| Crystal | Symmetry | System | Theory | Remark | Result | expt. |
|---|---|---|---|---|---|---|
| tetragonal MgZr2 | I4/mmm | on the lattice of Zr2Cd | HSE06 | - | calculated energy band gap 0.00 eV | - |
| hexagonal Al3Zn2NiY3 | P-62m | - | PBEsol | - | electrical resistivity at 300 K 59.8 uOhm cm | - |
| monoclinic PbCaSr2Te4 | P2/m | +0.5% uniaxial strain along [001] | HSE06 | - | calculated smallest direct gap 2.818 eV; total energy per atom referenced to zero strain 0.131 meV per atom; uniaxial stress (+ tensile, − compressive) 0.238 GPa | - |
| monoclinic SnIrTe | P21/c | -4.5% biaxial strain in the (001) plane, other dimensions held | PBEsol | doubtful: two programs disagree under PBEsol | total energy per atom referenced to zero strain 98.12 meV per atom | - |
| NaFePb2O6 | R3 | - | r²SCAN+rVV10 | - | maximum spin magnetic moment on a single atom 2.341 Bohr magnetons | - |
| Y2CoPtB | P4/mmm | - | r2SCAN | - | density of states within about 0.4 eV of the Fermi energy 0.623 states/eV per atom; maximum zone-centre phonon frequency ω_max of the modelled cell 853.1 cm^-1 | - |
| rhombohedral TiSrN2 | R-3m | - | r2SCAN | - | volume per atom 12.7 Å³ per atom | - |
| monoclinic Sr2GeO4 | P21/m | at 4 GPa | HSE06 | - | calculated smallest direct gap 5.659 eV | - |
| rhombohedral GaPd2Sr | R-3m | - | PBEsol | - | Debye characteristic temperature from elastic data 229.1 K | - |
| tetragonal GdTeSe2O | P4/nmm | - | LDA+U | - | net spin moment 1.40 Bohr magnetons per atom | - |
| Cu3S2 | R32 | - | PBEsol | doubtful: the average over energy may be far from the value at the Fermi level itself, and can even change the other way | density of states within about 0.2 eV of the Fermi energy 1.002 states/eV per atom | - |
| trigonal Ti6O | P-31m | -1% biaxial strain in the (11-20) plane | r2SCAN | - | cell parameter a 5.077 Å; cell length c 4.679 Å; mass per unit volume 4.777 g/cm3; nearest-neighbor distance averaged over all atoms 2.079 Å; minimum first-shell coordination distance d_min of Ti 2.074 Å; maximum distance from Ti to its first-shell neighbors 2.093 Å | unstrained Ti6O (P-31m): a = 5.13, c = 4.74 Å (diffraction) |